First-principles data

Experiment gives BaMoO4 (I41/a) a volume of 16.67 Å³/atom (298 K, diffraction). We ran r²SCAN on BaMoO₄ (space group Pnma, #62) and found that its volume is 17.1 Å³ per atom.
As measured, Ba2ZnGe2OS6 (P-421m) has a volume of 24.96 Å³/atom (diffraction). We ran r²SCAN on melilite-type Ba₂ZnGe₂OS₆ and found that its volume is 25.1 Å³ per atom.